SrMg2Au (Cmcm) was studied in HSEsol, where its cell volume per atom equals 25.7 Å³ per atom.
La2CoRh2Ni (C2/m) was studied in MACE-MPA-0 (machine-learned potential), where its isotropic aggregate V_S equals 1.783 km s⁻¹ and its Debye temperature (elastic) equals 228.8 K.
Within PET-OMat-S (machine-learned potential), Mg6Ga3Si2Ge (C2) is found to have a cell volume per atom of 19.8 Å³ per atom.
MgCdZn2Te4 (P-42m) was studied in SevenNet-0 (machine-learned potential), where its cell volume per atom equals 32.3 Å³ per atom.
Within mBEEF, RbAlBr6 (P1) is found to have an enthalpy of formation of -1.32 eV/atom.
Hg2Ga2O5 (R3m) was studied in HSE12, where its cell volume per atom equals 12.7 Å³ per atom.
Within r2SCAN+D3(BJ), Ba2TlO3Br (P4/nmm) (remark: without LO-TO splitting) is found to have an ω_max(Γ) of 552 cm^-1.
Within LDA, Ta3W5 (I-4m2) (remark: doubtful: it includes the strain energy of another functional's geometry) is found to have an enthalpy of formation of -0.08 eV/atom.
Measurements on NbSe2 (P-6m2) find a volume of 22.24 Å³/atom (diffraction). 1T-niobium(IV) selenide was studied in GFN1-xTB (tight binding), where its cell volume per atom equals 17.3 Å³ per atom.
MgLaScCd (F-43m) (+2% uniaxial strain along [100], other dimensions held) was studied in HSE06, where its density of states N(E) averaged over approximately E_F ± 0.2 eV equals 0.856 states/eV per atom, its mean Fermi speed equals 3.105 10⁵ m/s, its E_strain equals 3.237 meV/atom and its uniaxial tensile stress (negative in compression) equals 1.887 GPa.
Within PET-MAD-S 1.6 (machine-learned potential), Cs4Li4Te3S (I4mm) is found to have a polycrystalline shear modulus in the Voigt-Reuss-Hill approximation of 10.42 GPa, a Hill-averaged Young's modulus of 25.59 GPa, an elastic tensor component C11 of 38.84 GPa, an elastic tensor component C12 of 0.18 GPa, an elastic tensor component C13 of 9.54 GPa and an elastic tensor component C33 of 25.33 GPa.
Within optB86b-vdW, TaRhCoZn (I-4m2) (at 5 GPa) is found to have a density of states N(E) averaged over approximately E_F ± 0.2 eV of 0.369 states/eV per atom and a mean Fermi speed of 5.207 10⁵ m/s.
Within optB86b-vdW, NbVIr2 (P4/mmm) is found to have a density of states N(E) averaged over approximately E_F ± 0.2 eV of 0.882 states/eV per atom and a mean Fermi speed of 4.164 10⁵ m/s.
Within HSE12s, SrSnP (P4/nmm) is found to have a density of states N(E) averaged over approximately E_F ± 0.2 eV of 0.233 states/eV per atom.
barium aluminum tantalate (P4/mmm) was studied in r2SCAN, where its polycrystalline shear modulus in the Voigt-Reuss-Hill approximation equals 117.5 GPa, its Hill-averaged Young's modulus equals 288.0 GPa, its elastic tensor component C11 equals 342.1 GPa, its elastic tensor component C12 equals 110.9 GPa and its elastic tensor component C13 equals 110.8 GPa.
Within PET-MAD-S 1.6 (machine-learned potential), ScPtAl (P-62m) is found to have a polycrystalline shear modulus in the Voigt-Reuss-Hill approximation of 29.20 GPa, a Hill-averaged Young's modulus of 80.58 GPa, an elastic tensor component C11 of 183.7 GPa, an elastic tensor component C12 of 86.45 GPa, an elastic tensor component C13 of 119.0 GPa and an elastic tensor component C33 of 109.9 GPa.